First-principles data

- IrCoCuAl [F$\bar{4}$3m]: PET-OMat-S (machine-learned potential) shear modulus (VRH average) 65.49 GPa, VRH Young's modulus 176.0 GPa, C$_{11}$ 219.2 GPa, C$_{12}$ 172.5 GPa, C$_{44}$ 126.6 GPa, ν$_{H}$ 0.344
- LaAlCl6 [Fm-3m]: HSE06 density 2.378 g/cm^3, average nearest-neighbour interatomic distance 2.379 angstrom, length of lattice vector a 10.19 angstrom, Cl-site bond distance averaged over the first neighbor shell 2.323 angstrom
- Ta$_{5}$Mo [Cmmm]: PET-OMAD-S (machine-learned potential) shear modulus (VRH average) 43.55 GPa, VRH Young's modulus 121.3 GPa, ν$_{H}$ 0.393, v$_{L}$ (polycrystal) 3.919 km s⁻¹, polycrystalline transverse sound velocity 1.645 km s⁻¹, θ$_{D}$^el 214.5 K
- Pd$_{4}$Ag$_{3}$Au [R$\bar{3}$m]: RPA@r2SCAN enthalpy of mixing ΔH$_{mix}$ from the R$\bar{3}$m end members PdAg and PdAu -5.769 meV per atom
- FrBa$_{2}$F$_{5}$ [I4/mmm], lattice parameters set to FrPb$_{2}$F$_{5}$ values: r²SCAN (remark: without LO-TO splitting) top zone-centre optical mode 373 cm^-1
- Au$_{2}$CdGeTe$_{4}$ [I$\bar{4}$2m]: optB88-vdW D(E) averaged from about 0.2 eV below to about 0.2 eV above E$_{F}$ 0.140 states/eV per atom
- ordered Hg$_{0.25}$Zn$_{0.75}$Se$_{0.5}$Te$_{0.5}$ [P3m1], +1.5% uniaxial strain parallel to [11$\bar{2}$0]: PBEsol average volume per atom 27 A^3/atom
- Sb2TlO4F [C2/m]: PBEsol m$_{h}$* (harmonic average over directions) 1.201 m_e, shear modulus (VRH average) 22.17 GPa, VRH Young's modulus 59.81 GPa, ν$_{H}$ 0.349, v$_{L}$ (polycrystal) 3.501 km s⁻¹
- AlTaO$_{4}$ [Cmmm]: WC computed smallest direct gap 1.712 eV
- BSe [R$\bar{3}$m], 1.5 GPa: PBEsol+D3(BJ) (remark: without LO-TO splitting) top zone-centre optical mode 1069 cm^-1
- MgPtCuGa [F$\bar{4}$3m]: SG4 D(E) averaged from about 0.2 eV below to about 0.2 eV above E$_{F}$ 0.300 states/eV per atom, mean Fermi velocity ⟨v$_{F}$⟩ 10.62 10⁵ m/s
- EuMn$_{2}$Sb$_{2}$ [P$\bar{3}$m1]: PET-OMat-S (machine-learned potential) (remark: not the ground state) ΔH$_{f}$ -0.2 eV per atom
- Ta$_{2}$Nb$_{2}$Au [C2/m]: r2SCAN+SOC average volume per atom 18 A^3/atom
- CaAu$_{2}$P$_{4}$ [I4/mmm], lattice parameters set to CaNi$_{2}$P$_{4}$ values: r²SCAN D(E) averaged from about 0.2 eV below to about 0.2 eV above E$_{F}$ 0.476 states/eV per atom
- GaAl3Sb4 [Pmm2]: vdW-DF2 average volume per atom 32 A^3/atom
- Ba$_{2}$PdO$_{4}$ [Cmmm]: HSE06 computed smallest direct gap 1.914 eV
- K2Rb2SeSO6 [P3m1]: SevenNet-0 (machine-learned potential) C$_{44}$ 2.53 GPa, largest normal-mode wavenumber at the simulation cell's Brillouin-zone center 873.8 cm^-1, ν$_{H}$ 0.367, v$_{L}$ (polycrystal) 3.206 km s⁻¹, polycrystalline transverse sound velocity 1.471 km s⁻¹, θ$_{D}$^el 178.4 K
- NbAl3 [Pm-3m]: HISS+SOC (remark: without LO-TO splitting) top zone-centre optical mode 358 cm^-1
- ordered Mg$_{0.5}$Cd$_{0.25}$Zn$_{0.25}$Te$_{0.5}$Se$_{0.5}$ [Pmm2]: PBEsol lowest q = 0 optical phonon frequency ν$_{opt}$ (minus sign if imaginary) 38.17 cm^-1
- Lu2Si2O7 [C2/m]: r²SCAN average volume per atom 13 A^3/atom [experimental value: volume = 12.51 Å³/atom (293 K, diffraction)]
- ordered NiGa$_{0.25}$Al$_{0.75}$ [P4/mmm]: LDA average volume per atom 11 A^3/atom
- MgZrIrIn [F$\bar{4}$3m], +3% uniaxial strain parallel to [110]: r²SCAN static dielectric constant ε$_{0}$ 37
- Ga$_{2}$AlPSb$_{2}$ [P3m1], under biaxial strain of +1% in the (10$\bar{1}$0) plane: HSE06 D(E) averaged from about 0.2 eV below to about 0.2 eV above E$_{F}$ 0.015 states/eV per atom, strain-induced change in total energy 2.109 meV per atom, direction-averaged in-plane stress σ$_{ip}$ (positive for tension) 1.270 GPa
- Ag$_{4}$Al$_{3}$ [Immm], under biaxial strain of -1% in the (001) plane: r2SCAN+SOC D(E) averaged from about 0.2 eV below to about 0.2 eV above E$_{F}$ 0.231 states/eV per atom
- Hf6CNO [P312], -1.5% uniaxial strain along [1-100]: LDA D(E) averaged from about 0.2 eV below to about 0.2 eV above E$_{F}$ 0.674 states/eV per atom
- Ge$_{2}$GaSbSe$_{5}$ [R3m]: rVV10 ΔH$_{f}$ -0.3 eV per atom
- ordered Nb$_{2}$CSi$_{0.5}$Sn$_{0.5}$ [P$\bar{6}$m2]: PBEsol (remark: without LO-TO splitting) top zone-centre optical mode 631 cm^-1
- LaAuO$_{2}$ [R$\bar{3}$m]: HSE06 computed smallest direct gap 3.805 eV
- NaSrP [F$\bar{4}$3m]: PET-MAD-S 1.6 (machine-learned potential) K$_{0}$ 35 GPa
- Ag$_{5}$InF$_{8}$ [C2/m]: r²SCAN ΔH$_{f}$ -1.6 eV per atom
- Ta$_{2}$CrIr [P4/mmm], 8 GPa: PBEsol (remark: without LO-TO splitting) top zone-centre optical mode 284 cm^-1
- HfPt$_{3}$Zr$_{4}$N$_{2}$ [Fmmm]: r²SCAN density 11.41 g/cm^3, average nearest-neighbour interatomic distance 2.322 angstrom, length of lattice vector a 8.214 angstrom, b-axis lattice constant 8.797 angstrom, unit-cell edge length c 9.315 angstrom, average nearest-neighbor distance at the 2-coordinate Pt site 2.225 angstrom